Y2C3 [I-43d], -1.5% uniaxial strain along [111] | DFT (PBEsol) | lattice parameter a: 8.138 angstrom | ρ<sub>calc</sub>: 5.273 g/cc | average nearest-neighbor distance: 1.794 angstrom | shortest C–neighbor distance in the first coordination shell: 1.339 angstrom | longest center-to-vertex distance in the C coordination polyhedron: 1.339 angstrom | average lateral strain: 0.579 %; vs experiment: Y2C3 (Pu2C3 type, I-43d): density 5.09 g/cm³ (X-ray density; prepared at 70 kbar, 1300 C, X-ray diffraction); unstrained Y2C3 (I-43d): a = 8.226 Å (polycrystal, powder X-ray diffraction)
AlGaIn₂O₆ [P6̄m2, No. 187], +4.5% [0001]/[112̄0] shear strain | PW91 | E<sub>strain</sub>: 7.070 meV per atom | τ: 4.244 GPa
Al<sub>2</sub>MnTe<sub>4</sub> [Fmm2], -2.4% biaxial strain in (001), no Poisson relaxation | DFT (PBE) | total magnetic moment per atom: 0.00 μ_B/atom
NbSc<sub>2</sub>SrO<sub>6</sub> [R32], pressure: 4.5 GPa | DFT (PBE) | density of states at the Fermi level: 0.660 states/eV per atom
Ge<sub>4</sub>SOSeTe [Pm] | MACE-MPA-0 (machine-learned potential) (remark: doubtful: it includes the strain energy of another functional's geometry) | formation enthalpy: -0.36 eV/atom
Li2ScTaRh4 [R-3m] | MACE-MPA-0 (machine-learned potential) | lowest zone-centre optic mode frequency (negative when imaginary): 81.44 cm-1
SnHf<sub>3</sub>O<sub>8</sub> [Pmmm] | HSE03 | calculated lowest direct bandgap: 3.311 eV
MoW<sub>2</sub>Si<sub>6</sub> [C222], +3% biaxial strain in (001), no Poisson relaxation | DFT (PBEsol) | average nearest-neighbor distance: 2.577 angstrom | shortest W–neighbor distance in the first coordination shell: 2.593 angstrom | longest center-to-vertex distance in the W coordination polyhedron: 2.741 angstrom
Hg<sub>3</sub>Mg<sub>3</sub>BeTe<sub>7</sub> [R3m] | DFT-LDA | ρ<sub>calc</sub>: 5.949 g/cc | average nearest-neighbor distance: 2.699 angstrom | lattice parameter a: 4.454 angstrom | c-axis length: 76.85 angstrom | mean distance between the Te site and its first-shell neighbors: 2.734 angstrom
Al<sub>2</sub>La [Cmmm] | PBE+D3(BJ) | formation enthalpy: -0.30 eV/atom; vs experiment: Al2La (Fd-3m): formation enthalpy -150.7 kJ/mol
TiB [Pnma], ε<sub>biax</sub> = -2% in the (001) plane | DFT (PBEsol) | lattice parameter a: 5.939 angstrom | lattice constant b: 2.973 angstrom | c-axis length: 4.567 angstrom | ρ<sub>calc</sub>: 4.832 g/cc | average nearest-neighbor distance: 2.034 angstrom | shortest Ti–neighbor distance in the first coordination shell: 2.294 angstrom; vs experiment: TiB (Pnma): a = 6.12, b = 3.06, c = 4.56 Å (diffraction, on the paper's own axes); unstrained TiB (Pnma): density 4.5 g/cm³
Ga<sub>2</sub>InAs<sub>2</sub>Sb [P3m1], ε_[1-100] = +1.2%, uniaxial | MACE-MPA-0 (machine-learned potential) | volume: 28.1 A^3/atom
alpha-rhombohedral B | DFT-LDA | calculated E<sub>g</sub>: 1.51 eV; vs experiment: B (β, R-3m): band gap 1.5 eV (300 K)
RuTaBa<sub>2</sub>O<sub>6</sub> [P4/mmm] | MACE-MPA-0 (machine-learned potential) | bulk modulus B: 156 GPa
HfSiO<sub>4</sub> [F-43m] | DFT (PBE) | bulk modulus B: 109 GPa
Ge<sub>2</sub>Si [I-4m2], ε<sub>biax</sub> = +2% in the (001) plane | DFT (PBEsol) | E<sub>strain</sub>: 7.175 meV per atom | average in-plane stress (tensile positive): 2.601 GPa
TaScPb<sub>2</sub>O<sub>6</sub> [P4/mmm] | DFT-LDA | calculated lowest direct bandgap: 1.876 eV
Al2CoCu [P4/mmm], +0.8% uniaxial strain along [110] | DFT (PBEsol) | N(E) within ~0.2 eV of E<sub>F</sub>: 0.499 states/eV per atom | mean magnitude of the group velocity on the Fermi surface: 4.355 10⁵ m/s | E<sub>strain</sub>: 0.479 meV per atom | σ (uniaxial, tension positive): 1.502 GPa
YScTaNbO8 [P2] | PET-OMat-S (machine-learned potential) | volume: 12.6 A^3/atom
Mg3SeTe2 [P3m1] | DFT-LDA | calculated E<sub>g</sub>: 1.61 eV
SnSO<sub>4</sub>, 2D form | HSE06@PBE | EA: 3.25 eV
NiAs-type TiS | PET-OMat-S (machine-learned potential) | volume: 14.8 A^3/atom; vs experiment: volume 15.18 Å³/atom (diffraction)
SnSi4C5 [I-4m2], +5.4% shear strain between [100] and [001] | PBEsol+D3 | calculated lowest direct bandgap: 1.060 eV
Ni<sub>2</sub>CoWSi<sub>8</sub> [P4mm] | PW91 | calculated E<sub>g</sub>: 0.00 eV
Bi2Al2As3I3, sheet | optB88-vdW (remark: doubtful) | EA: 4.39 eV
Sc2YN3 [Immm] | r2SCAN meta-GGA | calculated E<sub>g</sub>: 0.40 eV
SnZnLi<sub>2</sub>Se<sub>4</sub> [I-4] | DFT (PBE) | volume: 25.5 A^3/atom; vs experiment: SnZnLi2Se4 (Pc): volume 24.45 Å³/atom (296 K, diffraction)
Co<sub>6</sub>WTa [P-6m2], ε<sub>biax</sub> = -2.4% in the (11-20) plane | MACE-MPA-0 (machine-learned potential) | volume: 11.6 A^3/atom
TaMoS4 [Cm], -1.5% biaxial strain in the (100) plane | PBE+D3(BJ) | longest center-to-vertex distance in the Mo coordination polyhedron: 2.412 angstrom | out-of-plane strain normal to (100): 0.462 %
BiTe [Fm-3m], ε<sub>biax</sub> = +0.5% in the (110) plane | PW91 | N(E) within ~0.2 eV of E<sub>F</sub>: 0.835 states/eV per atom
PtSnO2 [R-3m], on the lattice of PtCoO2 | DFT (PBEsol) | average nearest-neighbor distance: 1.871 angstrom | mean bond length between the Sn site and its 6 nearest neighbours: 1.968 angstrom
KLaSn2O6 [P4/mmm] | PBE0@PBE | calculated lowest direct bandgap: 4.394 eV